Cr1 Cu2 O2 [P-3m1] by PBEsol (remark: not the ground state) -> volume 11 Å³ per atom
As1 Sr2 [I4/mmm] by MACE-MPA-0 (machine-learned potential) -> volume 33 Å³ per atom
Rb3InH6 [Fm-3m], on the lattice of Rb3RhH6 by PBEsol (remark: without LO-TO splitting) -> top optical phonon 1653 cm⁻¹
Be2 S2 Se3 Zn3 [R3m] by r2SCAN -> lowest optical phonon at the zone centre (negative if imaginary) 45.48 cm⁻¹
Al1 Fe6 Ga1 Si4 [I4/mmm], +1.5% [001] uniaxial strain by PET-MAD-S 1.6 (machine-learned potential) -> energy relative to the unstrained cell 2.446 meV/atom, uniaxial stress, positive in tension 4.621 GPa
As1 Ga5 Sb4 [Cm] by HSE06 (remark: doubtful: it includes the strain energy of another functional's geometry) -> energy of formation -0.3 eV per atom
HfZrCO [P4/mmm] by PET-OMAD-S (machine-learned potential) -> shear modulus (Hill average) 113.7 GPa, Young's modulus (Hill average) 290.2 GPa, elastic constant C11 347.5 GPa, elastic constant C12 203.6 GPa, elastic constant C13 81.70 GPa, elastic constant C33 518.3 GPa
In2SnGeS4 [P2/m] by r2SCAN -> lowest optical phonon at the zone centre (negative if imaginary) -44.45 cm⁻¹
Ag1 Mg1 Ru1 Zr1 [P4mm] by PET-OMat-S (machine-learned potential) -> lowest optical phonon at the zone centre (negative if imaginary) 94.05 cm⁻¹
NaBaAgVSe4 [I-4] by SevenNet-0 (machine-learned potential) -> volume 29 Å³ per atom
Ag2 Ga2 S3 Te1 [C2] by PBEsol -> energy of formation -0.4 eV per atom
As1 Mg2 Rb2 Sb1 [P4mm] by LDA -> calculated smallest direct gap 1.045 eV
F6 Lu1 Rh1 [R-3] by r²SCAN+SOC -> energy of formation -3.0 eV per atom
Mg2 Rh1 [C2/c] by PBEsol -> longitudinal speed of sound in a polycrystal 4.880 km/s, transverse speed of sound in a polycrystal 2.237 km/s, elastic Debye temperature 296.4 K
CaPtAs2O8 [C2/m], +2% biaxial strain in the (001) plane, other dimensions held by r2SCAN (remark: doubtful: two programs disagree under PBEsol) -> shortest distance from O to its first shell of neighbours 1.646 Å
Mg1 S1 Se2 Zn2 [Cmc21] by vdW-DF2 -> volume 25 Å³ per atom
Ga2 Se2 Te1 [I41md], -1% [001] uniaxial strain by HSE06 -> calculated smallest direct gap 2.705 eV, energy relative to the unstrained cell 0.360 meV/atom, uniaxial stress, positive in tension -0.389 GPa
ZrSi2 [Cmcm], at 3 GPa by HSE06 -> density of states within about 0.2 eV of the Fermi level 0.210 states/eV per atom
Te4 Ti1 Zr1 [P2/m] by rVV10 (remark: doubtful) -> density of states within about 0.2 eV of the Fermi level 0.381 states/eV per atom
hcp Pb [P63/mmc], initial space group C2/m by LDA -> transverse speed of sound in a polycrystal 1.085 km/s, elastic Debye temperature 118.7 K [lab value: Pb (Fm-3m): transverse speed of sound = 700 m/s (293 K), Debye temperature = 90 K (bulk value)]
stannite Cu2CdGeSe4, under biaxial strain of -1.2% in the (001) plane by HSE06 -> calculated smallest direct gap 0.979 eV, energy relative to the unstrained cell 1.672 meV/atom, mean in-plane stress, positive in tension -0.924 GPa [lab value: unstrained Cu2CdGeSe4 (α, stannite type, I-42m): band gap = 1.2 eV]
Ag1 Mg1 Pt1 Zr1 [F-43m] by r2SCAN -> resistivity at 300 K 42 μΩ cm
Au1 Pd3 [I4/mmm], pressurized to 2 GPa by r²SCAN+SOC -> volume 15 Å³ per atom
cubic Li2S by LDA -> bulk modulus 46 GPa [lab value: bulk modulus = 41 GPa]